BaNNbO2 [P4mm] was studied in LAK, where its calculated energy gap equals 2.1 eV. In the lab, BaNNbO2 (alloy, Pm-3m) shows a band gap of 1.7 eV. Within r2SCAN, CuGaMgRh [F-43m] is found to have an E_f of -0.4 eV atom⁻¹. Within PBEsol, Ag2CdSe4Si [I-42m] (remark: without LO-TO splitting) is found to have a highest-frequency Γ mode without LO–TO splitting of 399 cm^-1. H4LiNa3Te4 [P1] was studied in r2SCAN (remark: doubtful), where its lowest zone-center optical phonon frequency (negative if imaginary) equals 29.17 cm^-1, its average electronic part of the relative permittivity equals 3.211 and its direction-averaged n(0) equals 1.792. CHfN3Zr3 [P4mm] was studied in HISS, where its average DOS within approximately ±0.2 eV of the Fermi level equals 0.235 states/eV per atom. Co2FePt [P4/mmm] was studied in SevenNet-l3i5 (machine-learned potential), where its volume equals 12 Å³/atom. Cl6K2S [Fm-3m] was studied in vdW-DF-C09, where its calculated energy gap equals 1.7 eV. RbLiCdS2 [I-4m2] was studied in PBEsol, where its effective mass of electrons equals 0.24 m₀. Within r2SCAN, AlAs3Ga3P [Pmm2] (+3% isotropic strain within the (001) plane) is found to have a volume of 23 Å³/atom. Within PBEsol, F6MnZr [Fm-3m] (lattice fixed to that of MnTiF6) is found to have a total magnetic moment per atom of 0.6 Bohr magnetons per atom. Within mBJ, Cd4Al2AsPN8 [Pm] is found to have an effective mass of electrons of 0.30 m₀. Within WC, GeRu5Si4 [P4/mmm] (remark: doubtful: it includes the strain energy of another functional's geometry) is found to have an E_f of -0.6 eV atom⁻¹. CaAl2Ge2 [C2/m] was studied in HSE06, where its calculated energy gap equals 0.0 eV. Within HSE06+D3(BJ), PtTiNb2S8 [P3m1] (+2.4% biaxial strain in the (0001) plane, other dimensions held) is found to have an average DOS within approximately ±0.4 eV of the Fermi level of 0.316 states/eV per atom, an elastic strain energy of 14.23 meV atom⁻¹ and an average of the two in-plane principal stresses (tension taken as positive) of 4.987 GPa. Within PET-OMat-S (machine-learned potential), CuNi2Ru [P-6m2] (+1% isotropic strain within the (11-20) plane) is found to have a volume of 12 Å³/atom. Within PBEsol, Cu2MgSe2 [P-3m1] (remark: without LO-TO splitting) is found to have a highest-frequency Γ mode without LO–TO splitting of 239 cm^-1.